Calculated properties

TiO2 (P63/mmc)
functional: HSE06+BSE
median energy of the optical transitions: 4.823 eV

tetragonal Ti4CoCu8Al3 (P4/mmm, No. 123), -1.6% biaxial strain in the (001) plane
functional: PET-OMat-S (machine-learned potential)
volume: 13.5 Å³/atom

AlSe, two-dimensional structure, -2% biaxial strain in its plane
functional: rev-vdW-DF2
ionization energy: 6.19 eV

tetragonal Ag2AlBSe4 (I-4, No. 82)
functional: r2SCAN
hole mass (harmonic mean over directions): 0.771 m_e

rhombohedral ordered Hg0.25Mg0.75S0.75Te0.25 (R3m, No. 160), on the lattice of HgCd3S3Te
functional: PET-OMat-S (machine-learned potential)
bulk modulus: 31 GPa

AgInS2 (Pna21)
functional: r2SCAN
median energy of the optical transitions: 5.630 eV

hexagonal N (P6_3/mmc, No. 194), at 1.5 GPa
functional: HSE06+D3
theoretical smallest direct gap: 8.852 eV
median energy of the optical transitions: 13.78 eV
experiment: N2 (Pa-3): optical gap = 8.5 eV (film, 6 K, VUV absorption)

monoclinic Cu2InGa4 (C2/m, No. 12), -1.5% biaxial strain in the (100) plane
functional: PBEsol
theoretical band gap: 0.00 eV

tetragonal Cr3Fe7Ni2Pd2 (P4mm, No. 99)
functional: SevenNet-0 (machine-learned potential)
volume: 12.0 Å³/atom

tetragonal Li2CaGeSe4 (I-42m, No. 121)
functional: mBEEF
remark: doubtful: it relaxed to a cell whose proportions differ from the given one's by over 8%
hole mass (harmonic mean over directions): 0.719 m_e

triclinic ordered CuIn0.5Al0.5S0.5Se1.5 (P1, No. 1)
functional: TASK
median energy of the optical transitions: 6.035 eV

HfSn2S2Se4 (Cm), +2.4% uniaxial strain along [010], other dimensions held
functional: r²SCAN+D3(BJ)
theoretical smallest direct gap: 1.002 eV

monoclinic Y3Te2S2 (C2/m, No. 12)
functional: PBEsol
density of states within about 0.2 eV of the Fermi level: 0.384 states/eV per atom

tetragonal AgCu3Zn4 (P4/mmm, No. 123), +0.75% uniaxial strain along [001]
functional: r²SCAN+D3(BJ)
remark: doubtful: the k-mesh, or the interpolation on it, may be too coarse
energy relative to the unstrained cell: 0.169 meV/atom
uniaxial stress, positive in tension: 0.472 GPa

hexagonal CaPdP (P6_3/mmc, No. 194)
functional: MACE-MPA-0 (machine-learned potential)
shear modulus (Hill average): 31.09 GPa
Young's modulus (Hill average): 82.21 GPa
elastic constant C11: 157.6 GPa
elastic constant C12: 90.71 GPa
elastic constant C13: 53.64 GPa
elastic constant C33: 70.71 GPa

Ca2HgO2I2 (C2/m)
functional: LAK
median energy of the optical transitions: 6.657 eV

rhombohedral perovskite LaGaO3
functional: HSE06
theoretical smallest direct gap: 5.620 eV
experiment: LaGaO3 (orthorhombic perovskite, Pnma): band gap = 4.4 eV

orthorhombic Pt5Al (Cmmm, No. 65)
functional: MS-B86bl
remark: doubtful: the average over energy may be far from the value at the Fermi level itself, and can even change the other way
density of states within about 0.2 eV of the Fermi level: 0.796 states/eV per atom

tetragonal NaCu2InTiSe4 (P-42m, No. 111), on the lattice of Cu2AgInTiSe4
functional: TPSS
mean electron mass: 0.83 m_e

rhombohedral InCoS2 (R-3m, No. 166)
functional: RPA@r²SCAN
remark: doubtful: it includes the strain energy of another functional's geometry
energy of formation: -0.42 eV/atom

CaB2F8 (P-3m1)
functional: rev-vdW-DF2
theoretical band gap: 7.82 eV

trigonal CaSnCl6 (P312, No. 149)
functional: MACE-MPA-0 (machine-learned potential)
lowest optical phonon at the zone centre (negative if imaginary): 56.20 cm⁻¹

tetragonal Cs3RuO4 (I4/mmm, No. 139)
functional: r2SCAN
volume: 22.9 Å³/atom

SbSe2 (C2/m), started as C2
functional: r²SCAN+D3(BJ)
density: 5.671 g/cm³
mean distance to the nearest neighbour: 2.523 Å
lattice constant a: 16.30 Å
lattice constant b: 4.057 Å
lattice constant c: 12.17 Å
β of the conventional cell: 125.5 °

CTAS (Ca3Al3Si2TaO14)
functional: PBEsol
mean electron mass: 1.62 m_e

rhombohedral ordered Cd0.8Hg0.2S0.2Te0.8 (R3m, No. 160)
functional: PET-OMAD-S (machine-learned potential)
energy of formation: -0.35 eV/atom

tetragonal MgIr2CoC (P4/mmm, No. 123)
functional: r2SCAN
transverse speed of sound in a polycrystal: 2.930 km/s
elastic Debye temperature: 417.1 K

Ir3Se2Te4 (C2/m), +1.5% uniaxial strain along [100]
functional: r2SCAN
lattice constant a: 19.87 Å
lattice constant b: 3.929 Å
lattice constant c: 5.247 Å
density: 10.10 g/cm³
mean distance to the nearest neighbour: 2.584 Å
shortest distance from Te to its first shell of neighbours: 2.611 Å

α-tetrathiafulvalene (C6H4S4), at 1.5 GPa
functional: rVV10
remark: doubtful
mean electron mass: 1.31 m_e

trigonal Zn3Bi2 (P-3m1, No. 164)
functional: PBEsol
lowest optical phonon at the zone centre (negative if imaginary): 37.86 cm⁻¹

NbCu2Al (P4/mmm)
functional: rSCAN
energy of formation: -0.13 eV/atom

HgMg3Se2Te2 (R3m)
functional: HSE06
theoretical band gap: 1.36 eV